Computed values

Ni4Bi3Sb (P-6m2, hexagonal), +1.5% uniaxial strain along [1-100]
functional: GGA-PBEsol
volume: 18.5 Å³/atom

SrTiZn4Sb4 (P2/m, monoclinic)
functional: GGA-PBEsol
volume: 22.3 Å³/atom

Rb3BiSbCl9 (P3m1, trigonal)
functional: PET-MAD-S 1.6 (machine-learned potential)
lowest optical phonon at the zone centre (negative if imaginary): -39.84 cm⁻¹

TiSiO4 (Cmmm, orthorhombic), +1% biaxial strain in the (001) plane
functional: r²SCAN
volume: 9.2 Å³/atom

trigonal Ge2Bi2Te5
functional: DFT-LDA
volume: 29.1 Å³/atom

MnPtNi6 (Fm-3m), -0.75% uniaxial strain along [001]
functional: GGA-PBEsol
remark: doubtful
spin polarisation near the Fermi level: -46.15 %

Au3Cd (Fm-3m)
functional: r²SCAN
formation energy: -0.12 eV/atom

Mn2Ir3Ni3 (P4mm, tetragonal)
functional: DFT-LDA
remark: doubtful: it includes the strain energy of another functional's geometry
formation energy: -0.04 eV/atom

Cu3SiTe (Pmmm)
functional: GGA-PBE
density: 6.386 g/cm³
mean distance to the nearest neighbour: 2.427 Å
lattice constant a: 2.863 Å
lattice constant b: 4.584 Å
lattice constant c: 6.862 Å
mean distance from the Si site to its 6 nearest neighbours: 2.369 Å

wurtzite Si0.5Ge0.5
functional: PW91
remark: without LO-TO splitting
highest zone-center phonon: 399 cm-1
expt.: Si0.5Ge0.5 (diamond-type random alloy, Fd-3m): highest zone-centre phonon = 490 cm⁻¹ (film, 300 K, Raman scattering)

SrSc2TiO6 (R32)
functional: AM05
calculated smallest direct gap: 2.370 eV

ScTaC2 (Imma, orthorhombic)
functional: PET-OMAD-S (machine-learned potential)
volume: 11.4 Å³/atom